Computed values

Formula, Symmetry, Case, Theory, Result, expt.
K5HF4, R-3m, -, r2SCAN, mass density 2.339 g/cm3; average distance from each atom to its closest neighbor 2.676 angstrom; lattice constant a 3.797 angstrom; lattice parameter c 46.49 angstrom; ⟨d⟩ from the K site to its 6 NNs 2.685 angstrom, -
Ti2AlC MAX phase, P63/mmc, +3% biaxial strain in the (10-10) plane, optPBE-vdW, "near-Fermi-level density of states (DOS, window half-width ≈ 0.2 eV) 0.375 states/eV per atom; E(ε) − E(0) 23.26 meV per atom; mean in-plane stress σ_∥ (positive = tensile) 8.323 GPa", -
Ti6Mn5Al, Immm, -, PBEsol, heat of formation -0.30 eV per atom, -
silicon diselenide, P-3m1, ε_biax = +2.25% in the (0001) plane, LDA, atomic volume 21.1 Å^3/atom, unstrained SiSe2 (Ibam): volume 28.28 Å³/atom (diffraction)